Calculated properties

- quartz (silicon dioxide) in P3221, +2.4% shear strain between [11-20] and [0001]: DD-RSH-CAM calculated minimum vertical band gap 11.08 eV, median of the optical transition energies 18.94 eV [measured: unstrained SiO2 (P42/mnm): optical gap = 8.75 eV (single crystal, 290 K, optical absorption threshold)]
- Pb2YNbO6 in C2/m: mBJ calculated minimum vertical band gap 3.285 eV
- RbKCuAs in P21/m: CAM-B3LYP calculated minimum vertical band gap 4.250 eV
- CBr2O4 in Pna21: rMS-RPBEl calculated minimum vertical band gap 2.528 eV
- Cr2S3Se in P3m1, +0.5% biaxial strain in the (0001) plane: HSE06+D3(BJ) calculated minimum vertical band gap 0.788 eV
- Li2BeSiTe4 in P1, +4.5% biaxial strain in the (001) plane: HSE06 calculated minimum vertical band gap 1.337 eV, hole eff. mass (directional harmonic avg.) 0.629 mₑ
- Ba4N2S in Fd-3m: r2SCAN-L calculated minimum vertical band gap 0.780 eV
- CClN in Pmmn: HSE06+D3(BJ) calculated minimum vertical band gap 7.244 eV
- HgCd2SSe2 in Imm2: HSE06 calculated minimum vertical band gap 1.030 eV, modulus of rigidity (Hill average) 17.00 GPa, polycrystalline Young's modulus (Hill) 46.07 GPa, Poisson's ratio (Hill) 0.355, longitudinal acoustic velocity (polycrystalline average) 3.526 km s⁻¹, speed of sound (shear waves, polycrystal) 1.670 km s⁻¹
- In2GaBNP3 in P1: AM05 calculated minimum vertical band gap 0.262 eV
- Mg2SiO4 in P-3m1, -1.5% uniaxial strain along [1-100]: HSE06 calculated minimum vertical band gap 6.675 eV, median of the optical transition energies 14.40 eV [measured: unstrained Mg2SiO4 (forsterite, Pnma): band gap = 7.8 eV]
- Ag2SiS3 in P21/c, +1% biaxial strain in the (001) plane: HSE06 calculated minimum vertical band gap 2.751 eV